formula & symmetry & case & theory & remark & result & experiment \\
\hline
Bi2TlAl & I-42d & - & DFT-HSE06 & without LO-TO splitting & highest-frequency Γ mode without LO–TO splitting 280 cm^-1 & - \\
NaCl-type SrO & - & - & r2SCAN+D3(BJ) & - & computed minimum direct energy gap 3.867 eV & smallest direct gap = 5.79 eV (NaCl structure, 2 K, at X) \\
Sn2O3 & P21/c & - & ωB97X & - & computed minimum direct energy gap 6.940 eV & - \\
ScSe & P63/mmc & - & SevenNet-l3i5 (machine-learned potential) & - & average volume per atom 20.9 Å³/atom & ScSe (Fm-3m): volume = 20.09 Å³/atom (diffraction) \\
Mg7Se6Te & R3m & - & DFT-PBEsol & - & bulk modulus 45 GPa & - \\
kesterite SnZnCu2Se4 & I-4 & -3% uniaxial strain along [001] & PET-OMAD-S (machine-learned potential) & - & average volume per atom 22.5 Å³/atom & unstrained SnZnCu2Se4 (I-42m): volume = 22.93 Å³/atom (diffraction) \\
NbCsBr6 & R-3m & - & PET-MAD-S 1.6 (machine-learned potential) & without LO-TO splitting & highest-frequency Γ mode without LO–TO splitting 233 cm^-1 & - \\
AgLiHgSiS4 & I-4 & on the lattice of AgLiHgSiSe4 & AM05 & - & computed minimum direct energy gap 0.948 eV & - \\
MnS2 & R-3m & +1.2% biaxial strain in the (0001) plane & PBEsol+DMFT & - & maximum PM-phase persistent d-shell moment 3.182 μB; largest instantaneous d-shell magnetic moment 3.413 μB & - \\
rhombohedral NbKO3 & R3m & +0.75% uniaxial strain along [1-100] & DFT-r2SCAN & doubtful: the cells may differ in a second way, such as a distortion that only some of them made, so their differences needn't come from the stated change; without LO-TO splitting & highest-frequency Γ mode without LO–TO splitting 595 cm^-1 & unstrained NbKO3 (R3m): highest zone-centre phonon = 600 cm⁻¹ (A1(TO) frequency) \\
Rb4OCl2 & I4/mmm & - & SevenNet-l3i5 (machine-learned potential) & - & bulk modulus 16 GPa & - \\
Cu2AgAu & P2/m & - & DFT-HSE06 & - & computed band gap 0.00 eV & - \\